FrYO2 in P63/mmc
functional: r2SCAN
remark: without LO-TO splitting
highest phonon wavenumber at q = 0 (without LO–TO splitting): 487 cm-1

C4 Si2 Ti5 W1 in P3m1, no. 156
functional: SevenNet-l3i5 (machine-learned potential)
remark: without LO-TO splitting
highest phonon wavenumber at q = 0 (without LO–TO splitting): 634 cm-1

BaTa2O6 (barium metatantalate) in P-31m, no. 162
functional: r2SCAN
remark: without LO-TO splitting
highest phonon wavenumber at q = 0 (without LO–TO splitting): 774 cm-1

Cs2 Cu2 S1 Se1 in Amm2, no. 38
functional: MACE-MPA-0+D3(BJ) (machine-learned potential)
remark: without LO-TO splitting
highest phonon wavenumber at q = 0 (without LO–TO splitting): 394 cm-1

Hf3FeRh2 in P4/mmm
functional: PBEsol
remark: without LO-TO splitting
highest phonon wavenumber at q = 0 (without LO–TO splitting): 206 cm-1

AuSb in Cmcm
functional: r2SCAN
remark: without LO-TO splitting
highest phonon wavenumber at q = 0 (without LO–TO splitting): 158 cm-1

LiTaF6 in Fm-3m
functional: vdW-DF3-opt1
remark: without LO-TO splitting
highest phonon wavenumber at q = 0 (without LO–TO splitting): 704 cm-1

Ge1 Se4 Si3 Ti4 in I-42m, no. 121
functional: PBEsol
remark: doubtful: differences from other cells or methods may come from unequal k-meshes, smearings or other settings; without LO-TO splitting
highest phonon wavenumber at q = 0 (without LO–TO splitting): 425 cm-1

Br4 Cl2 Te1 Tl2 in I4/m, no. 87
functional: PBEsol
remark: without LO-TO splitting
highest phonon wavenumber at q = 0 (without LO–TO splitting): 256 cm-1

Ga1 In1 O7 Zn4 in P63/mmc, no. 194, -2.4% biaxial strain in the (0001) plane
functional: r2SCAN
remark: without LO-TO splitting
highest phonon wavenumber at q = 0 (without LO–TO splitting): 661 cm-1

orthorhombic lanthanum lutetium oxide, +2% uniaxial strain along [100], other dimensions held
functional: PBEsol
remark: without LO-TO splitting
highest phonon wavenumber at q = 0 (without LO–TO splitting): 602 cm-1

In2 S1 Sn1 Te2 in P3m1, no. 156, on the lattice of In2GeSTe2
functional: SevenNet-0 (machine-learned potential)
remark: without LO-TO splitting
highest phonon wavenumber at q = 0 (without LO–TO splitting): 161 cm-1

In3PAsN in Imm2
functional: r2SCAN
remark: without LO-TO splitting
highest phonon wavenumber at q = 0 (without LO–TO splitting): 409 cm-1

Cs1 Ir1 O6 Rb2 in Fm-3m, no. 225
functional: SevenNet-0 (machine-learned potential)
remark: without LO-TO splitting
highest phonon wavenumber at q = 0 (without LO–TO splitting): 692 cm-1

Fr2K2OI2 in I4/mmm
functional: optPBE-vdW
remark: without LO-TO splitting
highest phonon wavenumber at q = 0 (without LO–TO splitting): 239 cm-1

SnSTe in P63mc, +1% uniaxial strain along [1-100]
functional: r²SCAN+D3(BJ)
remark: without LO-TO splitting
highest phonon wavenumber at q = 0 (without LO–TO splitting): 286 cm-1

stannite-type Cu2HgSnTe4
functional: r2SCAN
remark: without LO-TO splitting
highest phonon wavenumber at q = 0 (without LO–TO splitting): 186 cm-1

S2 Se2 Sn1 Zn3 in Cmmm, no. 65
functional: PET-MAD-S 1.6 (machine-learned potential)
remark: without LO-TO splitting
highest phonon wavenumber at q = 0 (without LO–TO splitting): 255 cm-1

K1 Rb1 S1 in F-43m, no. 216
functional: r2SCAN
remark: without LO-TO splitting
highest phonon wavenumber at q = 0 (without LO–TO splitting): 156 cm-1

Al6 As1 P5 in P3m1, no. 156, at 0.5 GPa
functional: PBEsol
remark: without LO-TO splitting
highest phonon wavenumber at q = 0 (without LO–TO splitting): 475 cm-1

V2Fe in Fmmm
functional: PBEsol
remark: without LO-TO splitting
highest phonon wavenumber at q = 0 (without LO–TO splitting): 282 cm-1

Fe1 Ga2 Si1 in P63/mmc, no. 194, -2.4% biaxial strain in the (0001) plane
functional: HSE06
remark: without LO-TO splitting
highest phonon wavenumber at q = 0 (without LO–TO splitting): 434 cm-1

Al1 Pd1 Pt2 Ti3 Zn2 in Amm2, no. 38
functional: PBEsol
remark: without LO-TO splitting
highest phonon wavenumber at q = 0 (without LO–TO splitting): 345 cm-1

Ge1 O4 Ti1 in Cmmm, no. 65, +1.5% uniaxial strain along [001]
functional: r2SCAN
remark: without LO-TO splitting
highest phonon wavenumber at q = 0 (without LO–TO splitting): 822 cm-1

MnCo2Al in Fm-3m, +2.4% biaxial strain in the (111) plane
functional: HSE06
remark: doubtful; without LO-TO splitting
highest phonon wavenumber at q = 0 (without LO–TO splitting): 292 cm-1

Mo1 Nb3 in Cmcm, no. 63
functional: MACE-MPA-0 (machine-learned potential)
remark: without LO-TO splitting
highest phonon wavenumber at q = 0 (without LO–TO splitting): 230 cm-1

Li2 O4 Pt1 Rb2 in C2/m, no. 12
functional: PBEsol
remark: without LO-TO splitting
highest phonon wavenumber at q = 0 (without LO–TO splitting): 702 cm-1

BN in P-6m2
functional: r²SCAN+rVV10
remark: without LO-TO splitting
highest phonon wavenumber at q = 0 (without LO–TO splitting): 1367 cm-1
expt.: BN (hexagonal, AA' stacking, P63/mmc): highest zone-centre phonon 1367 cm⁻¹ (infrared spectroscopy)

Ge2 Nb1 Ti3 in I4mm, no. 107
functional: HSE06
remark: without LO-TO splitting
highest phonon wavenumber at q = 0 (without LO–TO splitting): 385 cm-1

Al2 N4 Sn1 Zn1 in Pm, no. 6
functional: HSE06
remark: without LO-TO splitting
highest phonon wavenumber at q = 0 (without LO–TO splitting): 761 cm-1

B2 Ba1 O6 Y1 in R-3, no. 148, on the lattice of BaScB2O6
functional: PBEsol
remark: without LO-TO splitting
highest phonon wavenumber at q = 0 (without LO–TO splitting): 1284 cm-1

Hf1 S4 Sn1 in I-4, no. 82
functional: PBEsol
remark: without LO-TO splitting
highest phonon wavenumber at q = 0 (without LO–TO splitting): 375 cm-1